DFT results

CsMgP7 (P2_12_12_1, #19) / r²SCAN+rVV10 / average volume per atom 27.3 Å³/atom
Pb3HgTi4O12 (I4mm) / r²SCAN / average volume per atom 12.9 Å³/atom
CuGeO3 (Pmma, #51) / HSE06 / average volume per atom 13.2 Å³/atom; vs experiment: volume = 11.98 Å³/atom (diffraction)
BiTiTaO6 (Pna2_1, #33) / r²SCANh / average volume per atom 12.2 Å³/atom
LaPtP (P2_13, #198) / r²SCAN / average volume per atom 21.6 Å³/atom
LiMoO3 (R3c, #161) / r²SCAN+rVV10 / average volume per atom 10.1 Å³/atom
Ti4SnV2O15 (C2/c) / r²SCAN+U / average volume per atom 10.7 Å³/atom
ordered Ca3Al2Sb3.5As0.5 (Pm, #6) / r²SCAN / average volume per atom 28.6 Å³/atom
MnAu7 (Fm-3m, #225) / r²SCAN / average volume per atom 17.4 Å³/atom
CdSeS (P2_13, #198) / r²SCAN+rVV10 / average volume per atom 22.6 Å³/atom
Mg2PdO4 (Cmmm, #65) / r²SCAN / average volume per atom 10.8 Å³/atom
Ba2HfSi2O8 (P-3, #147) / r²SCAN / average volume per atom 16.6 Å³/atom
TiWIr2Pt2Zn2 (P-4m2, #115) / r²SCAN / average volume per atom 14.5 Å³/atom
Ca3YPd4 (Im-3m, #229) / r²SCAN / average volume per atom 21.3 Å³/atom
Cs3SrBiZrTe3 (P-1, #2) / r²SCAN / average volume per atom 48.5 Å³/atom
BiAsO3 (P2_1/c, #14) / r²SCAN+D4 / average volume per atom 15.0 Å³/atom